Simulation summary

galena (PbS) in Fm-3m, +1.5% biaxial strain in the (001) plane, other dimensions held / PET-OMat-S (machine-learned potential) / E_strain 4.723 meV per atom / direction-averaged in-plane stress σip (positive for tension) 1.795 GPa
Ba2CaWO6 in I4/m, -3% biaxial strain in the (110) plane / PBEsol / E_strain 24.63 meV per atom / direction-averaged in-plane stress σip (positive for tension) -9.380 GPa
WZ aluminium arsenide / PBE+D3 / calculated band gap 1.75 eV [expt.: AlAs (F-43m): band gap = 2.16 eV (approximate)]
gold indium silicide AuInSi in I4mm / PBEsol / formation energy per atom 0.14 eV atom⁻¹
Pb2CaCl6 in I4/mmm / PET-MAD-S 1.6 (machine-learned potential) / average volume per atom 29.7 Å3/atom
Na6SbBi in P-6m2, uniaxially strained by +1% along [1-100] / r²SCAN / E_strain 0.350 meV per atom / uniaxial tensile stress (negative in compression) 0.370 GPa
strontium indium germanide SrInGe in Pnma / MACE-MPA-0 (machine-learned potential) / average volume per atom 27.8 Å3/atom
scandium indium nitride Sc3InN4 in Cmmm, +2.4% (001) biaxial strain, out-of-plane dimension fixed / HSE06 / calculated band gap 1.81 eV
WO3 in P4/nmm / PBEsol / average volume per atom 13.9 Å3/atom [expt.: volume = 13.83 Å³/atom (diffraction)]
NaAuSe in P63/mmc / PBEsol / average volume per atom 22.6 Å3/atom
salt of tartar in P63/mmc, uniaxially strained by +3% along [0001] / PBE / average volume per atom 17.5 Å3/atom [expt.: unstrained K2CO3 (P21/c): volume = 15.71 Å³/atom (diffraction)]
intermetallic TiTa in Cmmm, in the TiW lattice / PBE / density of states N(E) averaged over approximately EF ± 0.2 eV 1.598 states/eV per atom / mean Fermi speed 3.899 10⁵ m/s
cubic cesium tribromogermanate in Pm-3m / CHGNet 0.3.0 (machine-learned potential) / bulk elastic modulus 21 GPa
Ti6AlSiC4 in P-6m2 / r²SCAN+rVV10 (remark: doubtful: it includes the strain energy of another functional's geometry) / formation energy per atom -0.95 eV atom⁻¹
CsCl-type ErZn, uniaxially strained by +1% along [110] / PBEsol / density ρ 8.911 g cm⁻³ / mean NN distance 3.033 Å / smallest first-neighbour distance of erbium 3.033 Å / longest Er–X distance (X = first-shell neighbor) 3.052 Å / average lateral strain -0.214 %
GaF3 in R-3c, on the lattice of AlF3 / PBEsol / mean NN distance 1.889 Å / average distance from the Ga site to its 6 nearest neighbors 1.889 Å
zinc zirconium titanium oxide Zn2ZrTiO6 in R-3, R-3 site ordering, fraction of unlike pairs = 100% / LDA / direction-averaged hole mass mh (harmonic mean) 1.987 m₀
titanium vanadium niobium oxide TiV2NbO8 in Immm / SevenNet-0 (machine-learned potential) / shear modulus (VRH average) 59.12 GPa / Young's modulus (Voigt–Reuss–Hill average) 162.9 GPa / Voigt-Reuss-Hill Poisson ratio ν_VRH 0.378 / longitudinal acoustic velocity (polycrystalline average) 8.047 km/s / transverse elastic wave velocity in the polycrystal 3.564 km/s / elastic Debye temperature θD 538.1 K
intermetallic Mn3Ni6InGa2 in P-3m1, (0001) plane strained biaxially by -1.2% / PBE / average volume per atom 12.6 Å3/atom
intermetallic AgAuSn8 in C222 / LDA / average volume per atom 24.2 Å3/atom
vanadium tungsten nitride V2W5N7 in Amm2 / r²SCAN / density of states N(E) averaged over approximately EF ± 0.4 eV 0.489 states/eV per atom
silicon(IV) oxide in P6222, (10-10) plane strained biaxially by +3% / non-SCC DFTB (tight binding) / E_strain 15.63 meV per atom / direction-averaged in-plane stress σip (positive for tension) 6.392 GPa
GeSi9 in Cm / r²SCAN / direction-averaged hole mass mh (harmonic mean) 0.211 m₀
NaSb in P21/c / PBE / a-axis lattice constant 6.795 Å / lattice parameter b 6.408 Å / length of lattice vector c 12.55 Å / density ρ 3.957 g cm⁻³ / mean NN distance 3.075 Å / angle between the a and c axes of the conventional cell 117.2 deg [expt.: a = 6.8, b = 6.34, c = 12.48 Å (experimental cell quoted from Crystal Structures 1, on the paper's own axes), density = 4.03 g/cm³ (monoclinic, calculated from crystal structure)]